DFT results

At the r2SCAN level, monoclinic FePd8Pt2 (C2/m) shows an average net Bader charge per Fe atom of 0.89 e, an average net Bader charge per Pd atom of -0.06 e and an average net Bader charge per Pt atom of -0.19 e.
At the r2SCAN level, monoclinic Ti3Cu2Al4 (C2/m) shows a mean atomic volume of 15.0 Å3/atom.
According to r2SCAN+rVV10 shifted to the HSE06 gap, β-copper mercury iodide (I-42m) has a n(E ⊥ c) at 589 nm of 2.75 and a c-axis refractive index at 589 nm of 2.74. In experiments on Cu2HgI4 (I-42m), the refractive index is 2.168 (film, at 1064 nm).
At the r2SCAN level, Yb6Cu23 (Fm-3m) shows an incompressibility of 96 GPa.